Within GGA-PBEsol, GaAl3O6 in R-3 (biaxially strained by +2% in the (0001) plane, cell otherwise fixed) (remark: without LO-TO splitting) is found to have a highest zone-center phonon frequency of 667 cm-1.
As measured, unstrained ZrO2 (monoclinic, P21/c) has a highest zone-centre phonon of 753 cm⁻¹ (powder, Raman spectroscopy). polar orthorhombic ZrO2 ((001)-plane biaxial strain: +0.5%) was studied in PET-OMAD-S (machine-learned potential) (remark: without LO-TO splitting), where its highest zone-center phonon frequency equals 692 cm-1.
Within GGA-PBEsol, KLaSn2O6 in P4/mmm is found to have a volume of 13 Å³/atom.
Na3SbO3 in I-43m was studied in SevenNet-l3i5 (machine-learned potential), where its volume equals 16 Å³/atom.
Within PBE+U, LiCuFeO2 in Pnma is found to have a lattice constant a of 5.961 Å, a lattice constant b of 3.052 Å and a lattice constant c of 12.02 Å.
Within r²SCAN, MgZn4O5 in R-3m (-0.5% biaxial strain in the (0001) plane) is found to have an energy relative to the unstrained cell of 0.589 meV/atom and a mean in-plane stress, positive in tension of -1.863 GPa.
As measured, unstrained YTaO4 (P2/c) has a volume of 12.22 Å³/atom (diffraction). Within GGA-PBE, M'-YTaO4 in P2/c (-1% biaxial strain in the (010) plane) is found to have a volume of 12 Å³/atom.
NbMoN2 in P-3m1 (under 5 GPa pressure) was studied in r²SCAN, where its theoretical band gap equals 0.0 eV.
Within GGA-PBE, Hf3SnO8 in P4/mmm (on the lattice of Hf3GeO8) is found to have a mean distance to the nearest neighbour of 2.185 Å and a mean distance from the Sn site to its 8 nearest neighbours of 2.191 Å.
KAl2Ga in F-43m was studied in PET-MAD-S 1.6 (machine-learned potential), where its volume equals 22 Å³/atom.
Ga8P3As3Sb2 in Pm ([001]–[010] shear strain: +5.4%) was studied in PET-MAD-S 1.6 (machine-learned potential), where its energy relative to the unstrained cell equals 6.770 meV/atom and its shear stress equals 1.756 GPa.
Cd4Zn2SSe5 in P3m1 ((0001)-plane biaxial strain: -0.5%) was studied in GGA-PBEsol, where its hole mass (harmonic mean over directions) equals 0.225 m_e, its energy relative to the unstrained cell equals 0.472 meV/atom and its mean in-plane stress, positive in tension equals -0.462 GPa.